Volume: theory against experiment

C6H6O5S (P21/c). Experiment gives 10.99 Å³/atom (294 K, diffraction). Calculations give 10.3 Å³/atom with r2SCAN+rVV10.

PrAu2In4 (Pnma). In the lab it is 22.42 Å³/atom (293 K, diffraction). Calculations give 23.2 Å³/atom with r²SCAN.

BaMnFeF7 (P21/c). Measurements give 13.75 Å³/atom (diffraction) and 13.90 Å³/atom (diffraction). Calculations give 13.83 Å³/atom with r2SCAN+U.

K3Ag3As2 (R-3m). Experiment gives 27.64 Å³/atom (diffraction). Calculations give 27.62 Å³/atom with r²SCAN, 28.74 Å³/atom with PBE and 28.51 Å³/atom with HSE06.

K3NpO2F5 (I41/a). In the lab it is 17.12 Å³/atom (diffraction). Calculations give 16.95 Å³/atom with r2SCAN+U and 16.94 Å³/atom with r²SCAN.

PrCuS2 (P21/c). Experiment gives 20.10 Å³/atom (diffraction). Calculations give 19.98 Å³/atom with r2SCAN+rVV10 and 20.31 Å³/atom with r²SCAN.

rutile TiO2 (P42/mnm). In the lab it is 10.39 Å³/atom (diffraction), 10.41 Å³/atom (diffraction), 10.38 Å³/atom (diffraction) and 10.41 Å³/atom (diffraction). Calculations give 10.35 Å³/atom with PBEsol, 10.09 Å³/atom with LDA and 10.3 Å³/atom with HSE06.

Cs2AgCl3 (Pnma). In the lab it is 34.51 Å³/atom (diffraction). Calculations give 33.67 Å³/atom with r2SCAN+rVV10.

orthorhombic As2O5. In the lab it is 12.07 Å³/atom (diffraction) and 12.07 Å³/atom (diffraction). Calculations give 12.25 Å³/atom with PBE0, 12.2 Å³/atom with HSE06 and 12.24 Å³/atom with r²SCAN.

Na3VB6O13 (P212121). Experiment gives 10.77 Å³/atom (273 K, diffraction). Calculations give 10.73 Å³/atom with PBEsol, 10.05 Å³/atom with LDA and 10.4 Å³/atom with SCAN.

C4H7CdIN2OS2 (P21/c). In the lab it is 14.53 Å³/atom (293 K, diffraction). Calculations give 13.8 Å³/atom with r2SCAN+rVV10.

K2NiMo2O8 (Cmce). Measurements give 16.80 Å³/atom (diffraction). Calculations give 16.85 Å³/atom with r2SCAN+U.